First-principles data

We ran r²SCAN+U on Tl2CuCl3F in Immm and found that its mean atomic volume is 24.1 Å3/atom.
When Ba3YHf2O9 in P-3m1 is calculated with r²SCAN, the mean atomic volume is 15.4 Å3/atom.
We ran r²SCAN on La2MgRh4Si3 in P-4m2 and found that its mean atomic volume is 18.0 Å3/atom.
We ran r²SCAN on LaPdZn2Si in Imm2 and found that its mean atomic volume is 18.8 Å3/atom.
When NdTbH2I4 in P-6m2 is calculated with r²SCAN+rVV10, the mean atomic volume is 27.5 Å3/atom.
When PtCu14Zn in Amm2 is calculated with r²SCAN, the mean atomic volume is 11.9 Å3/atom.
When Sc3AgZn8 in P3m1 is calculated with r²SCAN, the mean atomic volume is 16.1 Å3/atom.
We ran r²SCAN on CsCl-type YMg and found that its mean atomic volume is 27.8 Å3/atom. As measured, it has a volume of 27.37 Å³/atom (diffraction).
We ran r²SCAN on Y2RuZn16 in R3m and found that its mean atomic volume is 15.4 Å3/atom.
We ran r²SCAN+rVV10 on Ba3GaBi in C2/m and found that its mean atomic volume is 41.8 Å3/atom.
When TlPaGeO5 in C2/c is calculated with r²SCAN, the mean atomic volume is 16.8 Å3/atom.
When Mg5Au4Al4 in I4/m is calculated with r²SCAN, the mean atomic volume is 18.4 Å3/atom.